DFT results

formula & space group & case & functional & remark & formation energy [eV per atom] & experiment \\
\hline
trigonal RuSrTeO6 & No. 149 & - & SCAN & doubtful: it includes the strain energy of another functional's geometry & -1.79 & - \\
orthorhombic SnCdPb2S4 & No. 44 & - & DFT (PBEsol) & - & -0.49 & - \\
monoclinic YInTlLaSe4 & No. 10 & - & DFT (r2SCAN) & - & -1.59 & - \\
cubic MnAgNaH6 & No. 216 & - & MACE-MPA-0 (machine-learned potential) & - & 0.10 & - \\
rhombohedral YSc2Se & No. 160 & - & MS1 & - & -0.79 & - \\
tetragonal BiNbTi & No. 129 & - & r²SCAN+SOC & - & -0.01 & - \\
NbVS4 & C2/m & - & vdW-DF2 & doubtful: it includes the strain energy of another functional's geometry & -1.05 & - \\
Y5S7 & C2/m & - & hybrid DFT (HSE06) & doubtful: it includes the strain energy of another functional's geometry & -2.34 & - \\
rhombohedral Zn4BeSe4Te & No. 160 & - & MACE-MPA-0+D3(BJ) (machine-learned potential) & - & -0.62 & - \\
tetragonal Co7Mn & No. 123 & - & hybrid DFT (HSE06) & doubtful: it includes the strain energy of another functional's geometry & 0.02 & - \\
trigonal GeSiC & No. 164 & - & SevenNet-l3i5 (machine-learned potential) & doubtful: it includes the strain energy of another functional's geometry & 0.15 & - \\
tetragonal Al5NiCoRu3 & No. 99 & - & PET-OMat-S (machine-learned potential) & - & -0.64 & - \\
monoclinic C7H8N4Te & No. 4 & - & MACE-MPA-0+D3(BJ) (machine-learned potential) & - & -0.07 & - \\
monoclinic GaPd8Co2 & No. 12 & - & DFT (r2SCAN) & doubtful: it includes the strain energy of another functional's geometry & -0.17 & - \\
orthorhombic AlAuBa & No. 62 & - & DFT (PBEsol) & - & -0.54 & - \\
tetragonal CuCaO2 & No. 123 & - & DFT (r2SCAN) & - & -2.02 & - \\
monoclinic In2Ag6Ni3 & No. 12 & - & MS1 & doubtful: it includes the strain energy of another functional's geometry & 0.11 & - \\
orthorhombic Mg4CaBaSb4 & No. 65 & - & PET-OMAD-S (machine-learned potential) & - & -0.66 & - \\
rhombohedral Al2Cu2AgNi3 & No. 160 & - & r²SCAN+rVV10 & doubtful: it includes the strain energy of another functional's geometry & -0.18 & - \\
monoclinic Ga2Al2InSb5 & No. 8 & Cm ordered phase & hybrid DFT (HSE06) & - & -0.25 & - \\
tetragonal Cu6MnCr & No. 123 & - & GAM & not the ground state; doubtful: it includes the strain energy of another functional's geometry & 0.12 & - \\
B20 CoSi & P213 & - & BLYP & doubtful: it includes the strain energy of another functional's geometry & -0.21 & formation enthalpy = -0.49 eV per atom (give or take 0.021, at 298 K, by Knudsen effusion mass spectrometry) \\
orthorhombic HfGe2SiO8 & No. 59 & - & TPSS & doubtful: it includes the strain energy of another functional's geometry & -2.32 & - \\
ZrNbCAs & P3m1 & - & PET-MAD-S 1.6 (machine-learned potential) & - & -0.99 & - \\